As measured, Nb2Te3O11 (P21212) has a volume of 15.03 Å³/atom (diffraction). At the r²SCAN level, Nb₂Te₃O₁₁ (P2₁2₁2) shows a mean atomic volume of 15.5 A^3/atom.
According to r²SCAN, Ca2Ag3TaO6 (C2/m) has a mean atomic volume of 15.3 A^3/atom.
As measured, AgInO2 (R-3m) has a volume of 14.63 Å³/atom (diffraction). According to r²SCAN, 2H-silver indium oxide (P6₃/mmc) has a mean atomic volume of 14.8 A^3/atom.
At the r²SCAN level, TiMoC₂ (R3m) shows a mean atomic volume of 10.3 A^3/atom.
As measured, NaTl2MoF6 (Fm-3m) has a volume of 16.17 Å³/atom (diffraction). At the r²SCAN+U level, NaTl2MoF6 (Fm-3m) shows a mean atomic volume of 16.0 A^3/atom.
At the r²SCAN level, ZnInAlF₆ (Imma) shows a mean atomic volume of 14.1 A^3/atom.
In the lab, Sr5Al2F16 (Ccce) shows a volume of 14.28 Å³/atom (diffraction). According to r²SCAN, Sr₅Al₂F₁₆ (Ccce) has a mean atomic volume of 14.2 A^3/atom.
Experimentally, Li6Si2O7 (P-421m) has a volume of 9.68 Å³/atom (diffraction). According to r²SCAN, hexalithium disilicate (P4̄2₁m) has a mean atomic volume of 9.5 A^3/atom.
Experiment gives NaMnSi2O6 (C2/c) a volume of 10.60 Å³/atom (diffraction). At the r²SCAN+U level, NaMnSi₂O₆ pyroxene shows a mean atomic volume of 10.6 A^3/atom.
According to r²SCAN, Ca₆ZrO₈ (Fm3̄m) has a mean atomic volume of 14.5 A^3/atom.
According to r²SCAN, AgGe2As3 (Cc) has a mean atomic volume of 23.9 A^3/atom.
According to r²SCAN, BiMnS₂Br (C2/m) has a mean atomic volume of 23.7 A^3/atom.
According to r²SCAN+U, ScMoO₄ (Pbcn) has a mean atomic volume of 11.5 A^3/atom.
In the lab, NaAg3O2 (Ibam) shows a volume of 16.00 Å³/atom (diffraction). According to r²SCAN, NaAg3O2 (Ibam) has a mean atomic volume of 15.8 A^3/atom.
According to r²SCAN, RhPS (Pca21) has a mean atomic volume of 15.2 A^3/atom.
When NbPd3 (I4/mmm) is measured, the volume is 14.90 Å³/atom (diffraction). According to r²SCAN, D022 NbPd₃ (I4/mmm) has a mean atomic volume of 15.3 A^3/atom.
According to r²SCAN+rVV10, Ba(OH)Cl·2H₂O (P4/nmm) has a mean atomic volume of 11.4 A^3/atom.
At the r²SCAN level, Ti3NbC4 (Cmmm) shows a mean atomic volume of 10.4 A^3/atom.
When KAs4O6I (P6/mmm) is measured, the volume is 18.45 Å³/atom (diffraction). At the r²SCAN+rVV10 level, KAs4O6I (P6/mmm) shows a mean atomic volume of 18.1 A^3/atom.
According to r²SCAN, Rb₃NaMo₂O₈ (P3̄m1) has a mean atomic volume of 18.3 A^3/atom.
According to r²SCAN+U, NaNi(SO₄)F (C2/c) has a mean atomic volume of 11.3 A^3/atom.
At the r²SCAN+rVV10 level, CsPHSe₃ (C2/m) shows a mean atomic volume of 27.2 A^3/atom.
In experiments on Nb5Pd4As4 (I4/m), the volume is 15.89 Å³/atom (diffraction). At the r²SCAN level, Nb₅Pd₄As₄ (I4/m) shows a mean atomic volume of 16.2 A^3/atom.
Experiment gives Sr6(BP4O16)(PO4) (I-4c2) a volume of 14.22 Å³/atom (298 K, diffraction). At the r²SCAN level, Sr6(BP4O16)(PO4) (I-4c2) shows a mean atomic volume of 14.2 A^3/atom.